Ti5Te4 (I4/m), at p = 1 GPa
functional: LDA
calculated band gap: 0.00 eV

ordered VSe0.25S0.75Te (Cm)
functional: r²SCAN+D3(BJ)
mean distance from the V site to its 6 nearest neighbours: 2.556 Å

RbLiHgTe2 (I-4m2)
functional: r2SCAN
formation energy: -0.89 eV/atom

ZnWO4 (I41/a)
functional: PBEsol
volume: 10.9 Å³/atom
experiment: ZnWO4 (P2/c): volume 11.03 Å³/atom (diffraction)

Pb3Zn3Se5Te (P3m1)
functional: PBEsol
formation energy: -0.39 eV/atom

ordered SnS0.2Te0.8 (R-3m), biaxial ε∥ = -1%, (10-10) plane
functional: vdW-DF
calculated band gap: 0.00 eV

Ta3Cr5 (Cmmm), +3% uniaxial strain along [010]
functional: OFR2
volume: 13.7 Å³/atom

C2H2BClF3N (P-1)
functional: rVV10
remark: doubtful
hole mass (harmonic mean over directions): 4.304 m_e

ordered Hf0.25Zr0.5Ti0.25O2 (C222)
functional: PBEsol
lowest optical phonon at the zone centre (negative if imaginary): 93.47 cm⁻¹
mean electronic relative permittivity: 4.873
long-wavelength refractive index (mean over directions): 2.207

Cu4AgGa (Cmmm), on the lattice of Au4AgGa
functional: optB88-vdW
density of states within about 0.2 eV of the Fermi level: 0.346 states/eV per atom

In2Ga2GeO8 (C2/m), biaxial ε∥ = -3%, (001) plane
functional: HSE06@PBE
calculated band gap: 3.53 eV

C8H5NiS5 (P21), at p = 6 GPa
functional: rVV10
largest spin moment on one atom: 0.349 μB

Cd3Zn4S3Se4 (R3m)
functional: MACE-MPA-0 (machine-learned potential)
formation energy: -0.46 eV/atom

hexaiodobenzene (C6I6)
functional: HSE06+D3
mean electron effective mass: 0.63 m_e

HgAsP (I212121)
functional: HSE06
remark: doubtful: it includes the strain energy of another functional's geometry
formation energy: 0.03 eV/atom

BeCd3Te4 (I-42m)
functional: HSE06
calculated band gap: 2.00 eV